| formula | symmetry | expt. | theory | result |
|---|---|---|---|---|
| YScPt2Ga2 | P-3m1 | - | r2SCAN | real part of the dielectric function at 633 nm -0.63; imaginary part of the dielectric function at 633 nm 9.3 |
| BaAu2F12 | P-4m2 | - | r2SCAN+rVV10 | density-of-states mass of conduction electrons 2.6 m_e; CB effective density of states at room temperature 1.1e+20 cm^-3; gap to the next-higher conduction band 0.00 eV; hole effective mass 3.9 m_e; valence band DOS mass 11 m_e; effective density of states for holes at room temperature 9.6e+20 cm^-3 |
| BaSn2P2 | R-3m | - | r2SCAN+rVV10 | interband transition threshold 0.32 eV; solar absorptance of an opaque sample 54 %; luminous transmittance of a 10 nm thick film 22 %; hyperbolic window width 0.00 eV; ⟨ε2^inter⟩ (800–2500 nm) 6.8 |
| CuFe2(PO4)3 | C2/c | - | r2SCAN+U | worst-axis ρ0λ 179 ×10⁻¹⁶ Ω m²; transport spin polarization 52 % |
| YNiZn2 | Cmcm | - | r2SCAN | average volume per atom 17.4 Å^3/atom |
| Y2IrSi | P2_1/m | - | r2SCAN | Fermi-level density of states g(EF) in the presence of SOC 0.62 per eV per atom; spin-orbit-corrected cohesive energy E_coh 5.71 eV per atom |
| KLiScBr5 | C2/c | - | r2SCAN+rVV10 | zz component of the K electric-field-gradient tensor in its principal axis system 1.87 ×10²¹ V/m²; potassium electric field gradient (EFG) asymmetry parameter 0.75; modulus of the potassium nuclear quadrupole coupling e²Qq/h 2.73 MHz; highest nuclear quadrupole resonance frequency of potassium 1.49 MHz; zz component of the Li electric-field-gradient tensor in its principal axis system 0.033 ×10²¹ V/m²; lithium electric field gradient (EFG) asymmetry parameter 0.54 |
| SrPd | P6_3/mmc | - | r2SCAN | imaginary part of the interband dielectric function at 0.5 eV 54; imaginary part of the interband dielectric function at 0.75 eV 24; imaginary part of the interband dielectric function at 1 eV 11; imaginary part of the interband dielectric function at 1.25 eV 7.8; imaginary part of the interband dielectric function at 1.5 eV 7.9; imaginary part of the interband dielectric function at 2 eV 5.9 |
| ordered Mg2RuGe0.5Si0.5 | P-6m2 | - | r2SCAN | plasma energy 5.07 eV; rms electron group velocity at EF 5.54 ×10⁵ m/s; electrical resistivity times electron MFP 11.8 ×10⁻¹⁶ Ω m²; lowest plasma frequency ωp 3.16 eV; Drude plasma energy (maximum over directions) 5.80 eV; ρλ product along the best axis 10.2 ×10⁻¹⁶ Ω m² |
| Co5Ru | Amm2 | - | r2SCAN | average Bader charge of Co 0.05 e; average Bader charge of Ru -0.27 e |
| Sr2Pt3ZnSi4 | P-4m2 | - | r2SCAN | modulus of rigidity 50.3 GPa; Young's modulus E 132 GPa; Poisson coefficient 0.31; density ρ 8.47 g/cm^3; bulk modulus of elasticity 116 GPa; universal elastic anisotropy index 0.41 |
| C12H12NO2P | P21 | - | r2SCAN+rVV10 | elastic stiffness constant C44 5.9 GPa; elastic stiffness constant C55 2.6 GPa; elastic stiffness constant C66 2.4 GPa; elastic stiffness constant C15 0.4 GPa; elastic stiffness constant C25 -0.1 GPa; elastic stiffness constant C35 1.1 GPa |
| Ge(IO3)4 | P-1 | - | r2SCAN+rVV10 | ΔE_hull 20 meV atom⁻¹; energy of cohesion 3.15 eV per atom; density ρ 5.24 g/cm^3; formation energy with SOC -0.539 eV per atom |
| V2Ru3Zn | P4/mmm | - | r2SCAN | worst-axis ρ0λ 140 ×10⁻¹⁶ Ω m²; transport spin polarization 6 % |
| LuNi5 | P6/mmm | - | r2SCAN | bulk modulus 172 GPa |
| C10H8Cl2O4 | P-1 | volume = 11.64 Å³/atom (295 K, diffraction) | r2SCAN+rVV10 | average volume per atom 10.6 Å^3/atom |